{"compound": "wurtzite aluminium nitride", "space_group": "P6₃mc, hexagonal", "system": "under an applied pressure of 1.5 GPa", "method": "DFT-PBE", "electron effective mass [mₑ]": 0.30}
{"compound": "Cu₂InSb", "space_group": "P-6m2, hexagonal", "method": "DFT-PBE", "average volume per atom [Å^3/atom]": 19.3}
{"compound": "rock-salt TiC", "space_group": "Fm-3m", "system": "-0.8% biaxial strain in the (110) plane", "method": "rVV10", "average volume per atom [Å^3/atom]": 10.2, "expt.": "unstrained TiC (Fm-3m): volume 10.13 Å³/atom (diffraction)"}
{"compound": "Ga₂PdLi", "space_group": "Fm-3m, cubic", "system": "cell parameters taken from LiPdAl₂", "method": "revTPSS", "calculated band-gap energy [eV]": 0.00}
{"compound": "Mo₂W", "space_group": "P-3m1, trigonal", "method": "DFT-r2SCAN", "average volume per atom [Å^3/atom]": 15.7}
{"compound": "B1 columbium carbide", "system": "under an applied pressure of 5 GPa", "method": "DFT-PBEsol", "electronic DOS in a window of about ±0.2 eV centered on the Fermi energy [states/eV per atom]": 0.354, "average v_F [10⁵ m/s]": 8.268, "free-carrier plasma energy averaged over all directions [eV]": 7.665, "direction-averaged ρλ [10⁻¹⁶ Ω m²]": 6.994}
{"compound": "BeAl2C2", "space_group": "P-3m1", "method": "DFT-PBEsol", "remark": "without LO-TO splitting", "ω_max(Γ) [cm^-1]": 705}
{"compound": "CsCl-type AgLi", "space_group": "Pm-3m, cubic", "method": "DFT-PBEsol", "remark": "without LO-TO splitting", "ω_max(Γ) [cm^-1]": 340}
{"compound": "alpha-hafnium metal", "method": "DFT-PBEsol", "ρ_c (phonon-limited, 300 K) [μΩ-cm]": 28.11, "conduction-electron mean free path at 300 K [nm]": 5.061, "expt.": "resistivity 32.7 μΩ cm (hexagonal, single crystal, along c, 273 K)"}
{"compound": "hexagonal close-packed titanium", "system": "biaxially strained by -0.8% in the (0001) plane", "method": "DFT-r2SCAN", "lowest ω_opt(Γ) (< 0 if imaginary) [cm^-1]": 145.8, "phonon-limited basal-plane resistivity at 300 K [μΩ-cm]": 44.57, "ρ_c (phonon-limited, 300 K) [μΩ-cm]": 42.27, "electron-phonon coupling constant λ": 0.522, "conduction-electron mean free path at 300 K [nm]": 3.087, "expt.": "unstrained Ti (P63/mmc): resistivity 48 μΩ cm (single crystal, along c, 273 K), electron–phonon coupling constant 0.38 (empirical, from tunnelling, Tc and specific heat); unstrained Ti (hcp (α), P63/mmc): resistivity 46.9 μΩ cm (single crystal, in the basal plane, 300 K)"}
{"compound": "AlB2-type HfB2", "space_group": "P6/mmm", "method": "DFT-PBEsol", "elastic stiffness c33 [GPa]": 478.1, "elastic stiffness c44 [GPa]": 278.5, "maximum zone-centre phonon frequency ω_max of the modelled cell [cm^-1]": 818.5, "Voigt-Reuss-Hill Poisson ratio ν_VRH": 0.135, "longitudinal wave velocity of the polycrystalline aggregate [km/s]": 7.312, "S-wave velocity of the polycrystalline material [km/s]": 4.750, "expt.": "Poisson's ratio 0.12 (AlB2 type)"}
{"compound": "halite (common salt)", "system": "biaxially strained by -0.75% in the (001) plane", "method": "optB88-vdW", "remark": "without LO-TO splitting", "ω_max(Γ) [cm^-1]": 189, "expt.": "NaCl (Fm-3m): highest zone-centre phonon 164 cm⁻¹ (film, far-infrared transmission)"}